{"formula": "SnWS₂Se₂", "sg": "P3m1, #156", "xc": "optB88-vdW", "heat of formation [eV atom⁻¹]": -0.31}
{"formula": "NaCl-type SnSb", "case": "+2% uniaxial strain along [111]", "xc": "WC", "remark": "doubtful: the k-mesh, or the interpolation on it, may be too coarse", "density of states within about 0.2 eV of the Fermi energy [states/eV per atom]": 0.485, "average Fermi velocity [10⁵ m/s]": 13.03}
{"formula": "L12 TiZn₃", "sg": "Pm3̄m, #221", "xc": "PET-OMAD-S (machine-learned potential)", "heat of formation [eV atom⁻¹]": -0.22}
{"formula": "rock-salt SiC", "xc": "SevenNet-0 (machine-learned potential)", "energy difference ΔE with respect to the R3m phase [meV atom⁻¹]": 737.8}
{"formula": "lithium gallium selenide LiGaSe₂", "sg": "Fdd2, #43", "experimental value": "LiGaSe2 (Pna21): band gap 3.34 eV (single crystal, 298 K)", "xc": "HSE06@PBE", "calculated band gap E_g [eV]": 2.85}
{"formula": "Zn₂AsBr", "sg": "R3m, #160", "xc": "LDA", "incompressibility [GPa]": 42}
{"formula": "manganese iron nitride Mn₂Fe₂N", "sg": "Pmma, #51", "xc": "PBEsol", "remark": "doubtful", "total magnetic moment per atom [Bohr magnetons per atom]": 0.74}
{"formula": "HfSSe", "case": "freestanding sheet, +3.2% uniaxial strain along a shortest lattice vector", "xc": "PBEsol", "hole effective mass m_h* harmonically averaged over directions [m_e]": 0.193, "strain energy [meV atom⁻¹]": 8.530, "uniaxial stress (tension positive) [N/m]": 2.214}
{"formula": "MgZn3O4", "sg": "Pmm2", "case": "+0.8% uniaxial strain along [100]", "experimental value": "Mg0.25Zn0.75O (alloy, wurtzite, P63mc): band gap 3.8 eV (film, 300 K, optical absorption)", "xc": "HSE06", "calculated band gap E_g [eV]": 2.85}
{"formula": "Dy3CoHg2", "sg": "Fd-3m", "xc": "PBE", "a [Å]": 13.12}
{"formula": "ordered Hf₀.₅Zr₀.₅GeO₄", "sg": "C2/m, #12", "xc": "r2SCAN", "electron band mass [m_e]": 0.36}
{"formula": "cubic BaZrO3", "sg": "Pm-3m", "case": "-2.4% uniaxial strain along [111]", "experimental value": "unstrained BaZrO3 (Pm-3m): volume 14.73 Å³/atom (diffraction)", "xc": "rigid-ion Morse (force field)", "average volume per atom [Å3/atom]": 14.6}
{"formula": "Ti-Mo-Al compound Ti₃MoAl₈", "sg": "Imm2, #44", "case": "+1.5% biaxial strain in the (001) plane", "xc": "PBE", "density of states within about 0.4 eV of the Fermi energy [states/eV per atom]": 0.568}
{"formula": "Hf₂Ti₂C₃N", "sg": "R3̄m, #166", "case": "-1% biaxial strain in the (0001) plane", "xc": "PBEsol", "average volume per atom [Å3/atom]": 10.7}
{"formula": "molybdenum tungsten oxide MoWO₅", "sg": "I4mm, #107", "case": "at 9 GPa", "xc": "r2SCAN+SOC", "average volume per atom [Å3/atom]": 16.5}
{"formula": "Na-Ga compound NaGa₄", "sg": "I4/mmm, #139", "case": "-3.6% biaxial strain in the (001) plane, other dimensions held", "xc": "PBEsol", "remark": "without LO-TO splitting", "top zone-centre optical mode [cm^-1]": 272}
{"formula": "6H-ZnSe", "case": "started as P63mc", "xc": "rSCAN", "energy difference ΔE with respect to the wurtzite phase [meV atom⁻¹]": -2.38}
{"formula": "yttrium chloride YCl₃", "sg": "Pm3̄m, #221", "xc": "PBEsol", "VRH shear modulus G [GPa]": 17.49, "E_Hill [GPa]": 45.70, "single-crystal elastic constant C11 [GPa]": 105.4, "single-crystal elastic constant C12 [GPa]": 6.30, "single-crystal elastic constant C44 [GPa]": 7.15}
{"formula": "trigonal K₁.₅Na₀.₅CrO₄", "xc": "r2SCAN", "electron band mass [m_e]": 5.25}
{"formula": "zirconium niobium titanium silicide ZrNbTi₂Si₄", "sg": "Pmmm, #47", "xc": "LDA", "remark": "doubtful: it includes the strain energy of another functional's geometry", "heat of formation [eV atom⁻¹]": -0.55}
{"formula": "ordered PbS₀.₅Se₀.₅", "sg": "P4/nmm, #129", "experimental value": "PbS0.5Se0.5 (alloy, Fm-3m): band gap 0.33 eV (300 K)", "xc": "HSE06", "calculated min. direct gap [eV]": 0.730}
{"formula": "GeBi₃SbTe₇", "sg": "P3m1, #156", "case": "+2.4% uniaxial strain along [11-20]", "xc": "PBE0@PBE", "remark": "doubtful: the step to a band edge, which was taken from another method's bands, may not hold here", "calculated min. direct gap [eV]": 0.897}
{"formula": "lanthanum lutetium oxide LaLuO₃", "sg": "P3m1, #156", "case": "+2% biaxial strain in the (0001) plane, other dimensions held", "xc": "r2SCAN", "strain energy [meV atom⁻¹]": 12.27, "mean in-plane normal stress in the tension-positive convention [GPa]": 6.968}
{"formula": "hafnium titanium oxide Hf₂TiO₆", "sg": "P3̄m1, #164", "xc": "r2SCAN", "remark": "doubtful: it includes the strain energy of another functional's geometry", "heat of formation [eV atom⁻¹]": -3.58}